First-principles data

With r²SCAN+D3(BJ), we obtain for InCl2Br in Cm a Γ-point frequency of the computational cell's topmost phonon branch of 274.3 cm⁻¹.
With PET-OMAD-S+D3(BJ) (machine-learned potential), we obtain for Te2Se in R3m a direction-averaged lattice contribution to the thermal conductivity at room temperature of 1.888 W m-1 K-1, a phonon thermal conductivity perpendicular to the c-axis at room temperature of 2.111 W m-1 K-1, a c-axis lattice thermal conductivity at room temperature of 1.443 W m-1 K-1 and an isotropic average of the lattice thermal conductivity tensor at room temperature in the absence of isotopic disorder of 1.905 W m-1 K-1.
With HSE06, we obtain for InMnGaF6 in P312 ((0001) plane strained biaxially by -1.5%) a mean atomic volume of 16.9 Å³ per atom.
With r2SCAN, we obtain for YScAl2N4 in R3m (-2.4% biaxial strain in the (10-10) plane) a mean atomic volume of 10.3 Å³ per atom.
With HSE06, we obtain for Cu3Au-type TiPt3 (-1% axial strain in the [111] direction) (remark: without LO-TO splitting) a maximum zone-center phonon frequency (no LO-TO splitting) of 179 cm⁻¹.
Calculations on ordered Cs0.5K0.25Rb0.25CaSb in I4mm with optB88-vdW yield an isotropic aggregate VS of 1.601 km s⁻¹ and a Debye temperature ΘD from the average sound velocity of 153.5 K.
With HSE06, we obtain for ordered Cs0.5Rb0.5K0.75Na0.25S in Fmm2 a calculated band gap of 3.19 eV.
With PBEsol, we obtain for Cd3Zn3S2Se4 in P3m1 a reciprocal of the direction-averaged inverse hole effective mass of 0.261 m0, a VRH shear modulus G of 20.60 GPa, an E_VRH of 55.42 GPa, an elastic modulus C11 of 85.12 GPa and an elastic modulus C12 of 46.05 GPa.
Calculations on BiSbAs2 in R3m (-1% axial strain in the [1-100] direction) with LDA (remark: without LO-TO splitting) yield a maximum zone-center phonon frequency (no LO-TO splitting) of 213 cm⁻¹.
Calculations on SrAg2S2 in P-3m1 with LDA yield a conduction-band effective mass of 0.12 m0.
Calculations on AgHgBi2As2 in Pm with r2SCAN yield a frequency of the lowest Γ-point optical mode (negative values denote imaginary frequencies) of 43.39 cm⁻¹.
With HSE06, we obtain for LaCuMnGe2 in I-4m2 a calculated band gap of 0.00 eV.
With PET-OMAD-S (machine-learned potential), we obtain for ordered In0.5Al0.5Sb in R3m ((0001) plane strained biaxially by +0.75%) an elastic strain energy of 1.061 meV/atom and an avg. in-plane stress (+ = tension) of 0.741 GPa.
With M05-2X, we obtain for BaTiN2 in I-42d a calculated band gap of 5.29 eV.
Calculations on TaMoIr10 in C2/m with r2SCAN yield a frequency of the lowest Γ-point optical mode (negative values denote imaginary frequencies) of 95.58 cm⁻¹.
With HSE06, we obtain for ordered Sn0.875Ge0.125 in Cm (P = 2 GPa) a calculated band gap of 0.00 eV.
With vdW-DF-cx, we obtain for Sr2TeI2 in P-3m1 (+2% biaxial strain in the (0001) plane) (remark: without LO-TO splitting) a maximum zone-center phonon frequency (no LO-TO splitting) of 151 cm⁻¹.
With HSE06, we obtain for Nb2GaSb3 in P-4m2 a mean atomic volume of 20.1 Å³ per atom.
Calculations on Zn2Ge2P3Bi in C2 with r2SCAN (remark: without LO-TO splitting) yield a maximum zone-center phonon frequency (no LO-TO splitting) of 360 cm⁻¹.
With r²SCAN+rVV10, we obtain for Ti4AuAsC2 in P-6m2 (at the lattice parameters of Ti4AuAsN2) a density of states within about 0.2 eV of the Fermi energy of 0.652 states/eV per atom.
With PBEsol, we obtain for ScCoSi in P4/nmm (at the lattice parameters of LuCoSi) a frequency of the lowest Γ-point optical mode (negative values denote imaginary frequencies) of 162.3 cm⁻¹.
Calculations on ordered Zn0.5Cd0.5S0.25Te0.75 in C2 with MACE-MPA-0 (machine-learned potential) yield a frequency of the lowest Γ-point optical mode (negative values denote imaginary frequencies) of 46.36 cm⁻¹.
With r2SCAN, we obtain for Ca2ZnNi2 in Immm ((100) plane strained biaxially by +0.8%) a lattice parameter a of 4.098 angstrom, a b-axis length of 5.283 angstrom, a unit cell dimension c of 8.814 angstrom, a mass per unit volume of 4.576 g/cm³, an average nearest-neighbor distance of 2.664 angstrom and a min. Zn–1NN distance of 2.457 angstrom.
Calculations on Li3SbSe3S in Cm with PET-OMat-S+D3(BJ) (machine-learned potential) yield a mean atomic volume of 23.2 Å³ per atom.
With HSE06, we obtain for Hf2AuNi in Amm2 a calculated band gap of 0.00 eV.
Calculations on AgInTeSe in I212121 with HSE06 yield a calculated band gap of 0.97 eV.
Calculations on MgCa2F6 in P-31m (+3% uniaxial strain along [0001], other dimensions held) with LDA yield an elastic strain energy of 2.291 meV/atom and a stress along the uniaxial loading direction (positive for tension) of 2.667 GPa.
With PET-OMat-S (machine-learned potential), we obtain for fluorite ZrO2 (remark: without LO-TO splitting) a maximum zone-center phonon frequency (no LO-TO splitting) of 545 cm⁻¹. In experiments on ZrO2 (monoclinic, P21/c), the highest zone-centre phonon is 753 cm⁻¹ (powder, Raman spectroscopy).
With WC, we obtain for MgIn2Se4 in I-42m ((110) plane strained biaxially by +1.6%) a mean atomic volume of 28.4 Å³ per atom.
With PBEsol, we obtain for MgCuP in F-43m an elastic modulus C44 of 41.13 GPa, a ν_VRH of 0.297, a polycrystalline longitudinal sound velocity of 5.883 km s⁻¹, an isotropic aggregate VS of 3.159 km s⁻¹ and a Debye temperature ΘD from the average sound velocity of 416.8 K.
Calculations on Cs2PbBr3I in I4mm with TASK yield a conduction-band effective mass of 0.29 m0.
Calculations on Mo4WRu3 in I4/mmm with SCAN yield a mean atomic volume of 14.9 Å³ per atom.